Computed values

formula, space group, method, remark, top zone-centre optical mode [cm⁻¹], lab value
Sr3LaTa3O11(O2), "P1, #1", r2SCAN, without LO-TO splitting, 925, -
Na5O2(OH), "Cmc21, #36", r2SCAN+rVV10, without LO-TO splitting, 3612, -
ordered Sr0.5Ca2.5WO6, "R3, #146", HSE06, without LO-TO splitting, 839, -
orthorhombic SmAlO3, -, HSE06, without LO-TO splitting, 759, -
YAlO3, "C2/c, #15", r2SCAN, without LO-TO splitting, 757, -
HfZrO4, P-1, r2SCAN, without LO-TO splitting, 759, -
Mg2Te3O8, "C2/c, #15", r2SCAN, without LO-TO splitting, 785, -
CaMgAl4O8, "P21/m, #11", HSE06, without LO-TO splitting, 815, -
Zr(TeO3)2, "P41212, #92", r2SCAN, without LO-TO splitting, 870, -
LaHfTaO6, "Pna21, #33", HSE06, without LO-TO splitting, 852, -
monoclinic LaPO4, -, HSE06, without LO-TO splitting, 1104, "highest zone-centre phonon = 1092 cm⁻¹ (powder, 295 K, infrared absorption)"
Rb3Sc2AlF12, P-1, r2SCAN, without LO-TO splitting, 672, -
LaTaO4, P21, HSEsol, without LO-TO splitting, 910, "LaTaO4 (P21/c): highest zone-centre phonon = 832 cm⁻¹ (polycrystal, 97.5% dense, infrared reflectivity fit)"
ZnMo2O7, "P21, #4", r2SCAN, without LO-TO splitting, 988, -
CeTi7O16, Cm, r2SCAN, without LO-TO splitting, 969, -
ZnHfTa2O8, C2/c, r2SCAN, without LO-TO splitting, 849, -